Calculations on NbOBr2 [P2] (gap: HSE06, wavelength: 589, thickness: 500) with r2SCAN with independent particles and HSE06's gap, at long wavelengths yield an independent-particle refractive index in the long-wavelength limit of 2.27 and a zero-frequency birefringence at the independent-particle level of 0.393.
Calculations on spinel-type BeP2N4 (temperature: 300, bands: hse06, carriers: electrons, doping: 19) with r2SCAN's bands fitted to HSE06's (with spin-orbit coupling) yield a band gap used in the calculation (HSE06 with spin-orbit coupling) of 5.14 eV.
Calculations on TaSeS [P-3m1] with r2SCAN+rVV10 yield a density of 7.73 g cm⁻³, a formation energy with respect to competing phases of 2 meV/atom and a DOS(EF) of 0.45 per eV per atom.
Calculations on LiSr2Ge6 [Cm] with r2SCAN yield a calculated band gap Eg of 0.00 eV.
Calculations on Li3AgCr2O8 [P-4] with HSE06 yield a calculated direct band gap of 3.39 eV.
Calculations on Rb2AgNbS4 [Fddd] with the Bethe-Salpeter equation (on r2SCAN's bands) yield a lowest singlet exciton binding energy from the Bethe–Salpeter equation of 1.067 eV and a singlet–triplet exchange splitting of the lowest exciton of 202.4 meV.
With GW (G0W0@r2SCAN), we obtain for RbB5C [Pmc21] a calculated band gap Eg of 2.31 eV.
With r2SCAN+rVV10, for the best-conducting or the mean polarisation, we obtain for Cs2SbBr4 [I4/mmm] a first plasmon energy Ep (best-conducting or mean polarisation) of 2.41 eV.
Calculations on CrB-type YGe with isotropic Eliashberg theory in PBEsol yield an isotropic Eliashberg Tc of 0.0 K.
Calculations on LaBi2O4I [P4/mmm] with r2SCAN yield an average volume per atom of 19.7 A^3/atom. Experimentally, LaBi2O4I (P4/mmm) has a volume of 19.32 Å³/atom (diffraction).
With HSE06+D3, we obtain for K2H(NH2) [Cm] a magnetic moment per atom of 0.00 μB/atom.
With optB86b-vdW, we obtain for IrF4 [Fdd2] an average volume per atom of 12.8 A^3/atom.
With r2SCAN+rVV10, we obtain for ZrSb2 [Pnma] a planar-surface αs of 47 %, a plasmonic FOM (−Re ε/Im ε) at 532 nm of 0.00, a R at 532 nm of 52 % and a daylight transmittance at a film thickness of 10 nm of 17 %.
With r2SCAN with the coupling to phonons, we obtain for Ti4NbN5 [I4/m] a γ (r2SCAN) of 15.77 mJ/(mol K²).
With r2SCAN, we obtain for NaVWO6 [R3] (ISPIN = 1) a formation energy of -2.36 eV per atom.
Calculations on BiCl3 [Pnnm] with r2SCAN+D4 yield an electron density-of-states effective mass of 2.43 m₀, a minimum interband spacing to the next-higher band over near-edge electron states of 0.00 eV, a smallest principal value of the conduction-band effective mass tensor of 0.69 m₀, an electron effective mass in the heaviest direction of 2.55 m₀, a splitting between the lowest and next conduction bands at the conduction band minimum of 0.10 eV and a valence-band DOS effective mass of 1.59 m₀.
Calculations on Pb2WO5 [C2/m] with HSE06 yield a calculated direct band gap of 4.29 eV. Experiment gives Pb2WO5 (C2/c) a band gap of 3.4 eV (powder, UV/Vis reflectance edge).
Calculations on Ba3Ag2Te6 [Imm2] with r2SCAN+rVV10 yield a density of 6.33 g cm⁻³, a formation energy with respect to competing phases of -18 meV/atom and a cohesive energy per atom of 3.77 eV per atom.
Calculations on RbNaSiF6 [F-43m] with r2SCAN yield an electronic dielectric constant of 1.84, a min. optical phonon freq. of -63 cm^-1 and a frequency of the highest optical mode at the Γ point (LO–TO splitting included) of 805 cm^-1.
With r2SCAN+rVV10, we obtain for Zn2P2Se6 [C2/m] a formation energy of -0.38 eV per atom.
Calculations on Ge2SiO6 [C2] with r2SCAN yield a static dielectric constant of 5.4.
With r2SCAN, we obtain for PdSeS [Pca2_1] an average volume per atom of 21.7 A^3/atom.
With HSE06, we obtain for NaNbO2 [P63/mmc] a calculated direct band gap of 2.45 eV, a density of 5.68 g cm⁻³ and a formation energy with respect to competing phases of -95 meV/atom.
With r2SCAN, we obtain for Ti2Ge2SbTe [P4mm] a r2SCAN resistivity of a square wire of width 8 nm at 300 K of 52.2 μΩ cm.